Computed values

Within DFT (r2SCAN), a neutral Al-on-Si antisite in SrAlSi (P-6m2) (24-atom cell) is found to have an average displacement of first-nearest-neighbor atoms away from the defect site of 0.025 Å and a greatest distance moved by any host atom of 0.025 Å.
Within DFT-PBE, a thin film exposing the (0001) face of germanium(IV) nitride (Ge3N4) (roughly 8 angstroms thick) is found to have a lattice parameter along the a axis of 8.122 Å, an average nearest-neighbour interatomic distance of 1.811 Å and a geometric thickness (center to center of the outermost atoms) of 6.896 Å.
The neutral silicon self-interstitial in CaZn2Si2 (Imm2) (vs. pure elements, 25 atoms/cell) was studied in optB88-vdW (remark: doubtful: it includes the strain energy of another functional's geometry), where its defect formation energy equals 2.3 eV.
A neutral vacant lanthanum site in LaNiBN (P4/nmm) (vs. pure elements, 32 atoms/cell) was studied in DFT-PBE, where its defect formation energy equals 3.7 eV.
Within DFT (r2SCAN), Al6NP2As3 (Cm) is found to have an average distance between each Al atom and its closest neighbour of 2.169 Å.
Within DFT-PBEsol, the (110) facet of Mn2CoAu (P4/mmm) (4.2 Å thick layer) (remark: not the ground state; doubtful) is found to have a density of electronic states g(E) within roughly 0.2 eV on either side of the Fermi level of 0.690 states/eV per atom and a spin polarisation in the vicinity of the Fermi level of -25.16 %.
Within rev-vdW-DF2, a neutral Li interstitial in CdMg4SeTe4 (R-3m) (30-atom cell) is found to have a density of electronic states g(E) within roughly 0.4 eV on either side of the Fermi level of 0.070 states/eV per atom.
Within DFT-PBE, the (110) facet of BeFeCoSi (F-43m) (5.6 Å thick layer) (remark: doubtful: it includes the strain energy of another functional's geometry) is found to have a surface formation energy of 2.8 J m⁻².
Within PBE+D3(BJ), a nitrogen substitutional on sulfur (next to 3 Pt) in SnPtS2Se2 (P3m1) (sublattice concentration 1/8) is found to have a lattice parameter along the a axis of 3.686 Å, a lattice parameter c of 10.63 Å, an average distance from the dopant site to its 3 nearest neighbors of 2.172 Å and a ΔV_atom/V_atom of -1.790 %.
CsAg2I3 (Cmcm) was studied in PET-OMAD-S (machine-learned potential), where its cell volume per atom equals 39 A^3/atom. When CsAg2I3 (Pnma) is measured, the volume is 39.52 Å³/atom (diffraction).
The (10-10) facet of alpha-hafnium (13.7 Å thick layer) was studied in DFT-PBEsol, where its surface formation energy equals 2.1 J m⁻².
Within DFT-PBEsol, a neutral vacant lithium site (10-fold site) in Li2CdSnGe2 (R3m) (24-site supercell) is found to have a density of electronic states g(E) within roughly 0.4 eV on either side of the Fermi level of 0.189 states/eV per atom.
The (100) facet of CaPd2Ge2 (I4/mmm) (8.5 Å thick layer) was studied in DFT (LDA) (remark: doubtful: it includes the strain energy of another functional's geometry), where its surface formation energy equals 1.2 J m⁻².
Within hybrid DFT (HSE06), the (010) facet of Pb3Sn2S5 (C2/m) (8.4 Å thick layer) is found to have an ionization potential (IP) of 4.9 eV.
The (0001) facet of trigonal tellurium (P3121) (11.9 Å thick layer) was studied in PBEsol+D3 (remark: doubtful), where its calculated direct band gap equals 0.668 eV. In the lab, bulk Te (P3121) shows a band gap of 0.33 eV (298 K).
A vanadium substitutional on tungsten in χ-WCo3 (sublattice concentration 1/6) was studied in DFT-PBE, where its lattice parameter along the a axis equals 5.091 Å, its lattice parameter c equals 4.085 Å, its average distance from the dopant site to its 12 nearest neighbors equals 2.528 Å and its ΔV_atom/V_atom equals -0.828 %.